Computed values

At the RPA@r2SCAN level, SbAlO₃ (No. 160) shows an E_form of -2.30 eV atom⁻¹.

According to LDA, Na₂Ga₂SeTe₃ (No. 42) (-1.2% biaxial strain parallel to (010)) has a theoretical direct gap Eg,dir of 0.461 eV.

According to r2SCAN, Ag₂GeSTe₂ (No. 36) (+0.8% [100] uniaxial strain) has a lowest photon energy hν with α ≥ 10 μm⁻¹ of 1.005 eV, a reflectivity at 589 nm of 30.56 %, a n(589 nm) of 2.958, an imaginary refractive index (589 nm) of 1.173, a n(193 nm) of 1.818 and an imaginary refractive index (193 nm) of 1.975.

According to vdW-DF-cx, AlGaNAs (No. 25) (remark: doubtful: it includes the strain energy of another functional's geometry) has an E_form of -0.48 eV atom⁻¹.

At the HSE06 level, Zr3GeAs (Cmcm) shows a Debye temperature derived from elastic moduli of 314.8 K.

According to MACE-MPA-0 (machine-learned potential), Hf₃PdNi₂ (No. 123) has a mean atomic volume of 16.9 A^3/atom.

At the MACE-MPA-0+D3(BJ) (machine-learned potential) level, Cu₂MgGeTe₄ (No. 82) shows a mean atomic volume of 28.1 A^3/atom.

According to HSE06, Cs₂K₂ZrSe₄ (No. 21) has a volumetric mass density of 2.725 g/cc, an avg. NN distance rNN of 2.939 Å, a unit cell dimension a of 7.627 Å, a cell length b of 15.17 Å, a c-axis length of 7.912 Å and an average of the 4 shortest interatomic distances from the K site of 3.231 Å.

At the PET-OMAD-S (machine-learned potential) level, stannite Cu2ZnGeSe4 (I-42m) (+3% uniaxial strain along [110]) shows a mean atomic volume of 21.6 A^3/atom. In the lab, unstrained Cu2ZnGeSe4 (I-42m) shows a volume of 21.73 Å³/atom (diffraction).

At the OFR2 level, CrPt₆Pb (No. 123) shows a density of states within about 0.2 eV of the Fermi energy of 1.055 states/eV per atom, a spin polarization around the Fermi energy of 50.96 % and a max. atomic spin moment ms of 2.904 μB.

According to evGW0@r2SCAN, C₂INO (No. 2) has a theoretical bandgap of 5.13 eV.

At the rSCAN level, SrMg₆Al₂ (No. 123) (+1.5% biaxial strain parallel to (001)) (remark: doubtful) shows a density of states within about 0.2 eV of the Fermi energy of 0.338 states/eV per atom and a strain energy per atom of 1.756 meV atom⁻¹.

At the PBEsol level, K₂Na₂PoSe (No. 129) shows a volumetric mass density of 3.520 g/cc, an avg. NN distance rNN of 3.172 Å, a unit cell dimension a of 4.913 Å, a c-axis length of 16.11 Å and an average of the 9 shortest interatomic distances from the Se site of 3.269 Å.

At the SG4 level, 87R-silicon carbide (No. 160) shows a theoretical bandgap of 1.79 eV. In the lab, SiC (4H polytype, P63mc) shows a band gap of 3.26 eV.

According to MACE-MPA-0 (machine-learned potential), Rh₄NiPdZn₆ (No. 139) has a mean atomic volume of 13.7 A^3/atom.

At the PBEsol level, Rb₂MgIBr₃ (No. 71) (at 6 GPa) shows a mean atomic volume of 29.8 A^3/atom.

At the PBEsol level, Sc₄SbTe₂Se (No. 139) shows a density of states within about 0.2 eV of the Fermi energy of 0.584 states/eV per atom.

According to PBEsol, CoSeS (No. 31) (treated as non-magnetic) has a density of states within about 0.4 eV of the Fermi energy of 0.743 states/eV per atom and an energy relative to the ferromagnetically initialized state of 0.70 meV per Co atom.

At the r2SCAN+rVV10 level, Co₃CuSn₄ (No. 156) shows a magnetic moment of 0.64 μB per atom.

According to PBEsol, Pd₃Co₂ (No. 65) has a longitudinal wave velocity of the polycrystalline aggregate of 5.289 km s⁻¹, a vt (polycrystal) of 2.627 km s⁻¹ and a Debye temperature derived from elastic moduli of 371.8 K.

According to rVV10, CsIrS2 (R3m) has an E_form of -0.79 eV atom⁻¹.

At the r2SCAN level, Cu₄LiAl (No. 12) (+2% [001] uniaxial strain, lateral dimensions fixed) shows an avg. NN distance rNN of 2.558 Å, a distance from lithium to the closest atom in its first coordination shell of 2.567 Å and a distance from Li to its farthest first-shell neighbor of 2.675 Å.

According to PBEsol, TaSn (P63/mmc) has a density of states within about 0.2 eV of the Fermi energy of 1.114 states/eV per atom.

At the PBEsol level, Dy3Zn3Si2Ge (P-62m) shows a volumetric mass density of 7.968 g/cc, an avg. NN distance rNN of 2.699 Å, a unit cell dimension a of 6.818 Å, a c-axis length of 4.206 Å and an average of the 12 shortest interatomic distances from the Zn site of 2.976 Å.

At the MS-B86bl level, karelianite (vanadium(III) oxide) (-0.5% biaxial strain parallel to (112̄0)) shows a theoretical bandgap of 0.00 eV. Experimentally, unstrained V2O3 (monoclinic, C2/c) has an optical gap of 0.66 eV (low-temperature insulating phase).

At the PET-OMAD-S (machine-learned potential) level, ordered Co₃Si₀.₅Ge₁.₅ (No. 8) (-3.6% [001] uniaxial strain) shows a strain energy per atom of 12.60 meV atom⁻¹ and a σ (uniaxial, tension positive) of -9.336 GPa.

At the r2SCAN level, Cd₄ZnHgSe₅Te (No. 8) (+1.5% [001] uniaxial strain) shows a mean atomic volume of 29.0 A^3/atom.

At the rVV10 level, NbAlMo₆ (No. 123) (+1.5% biaxial strain parallel to (001)) shows a theoretical bandgap of 0.00 eV.

According to r2SCAN, In5Ga3N8 (C2/m) has an average of the 6 shortest interatomic distances from the N site of 2.254 Å.

At the rSCAN level, SrCaAu₂Ga₂ (No. 164) (remark: doubtful: it includes the strain energy of another functional's geometry) shows an E_form of -0.72 eV atom⁻¹.

According to HSE06, Rb₂ZnSnTe₄ (No. 121) (-0.5% [001] uniaxial strain) has an electron band mass of 0.36 m_0.

At the MACE-MPA-0 (machine-learned potential) level, Co₆NiTa₂V₂ (No. 156) (-3% biaxial strain parallel to (0001)) shows a mean atomic volume of 12.2 A^3/atom.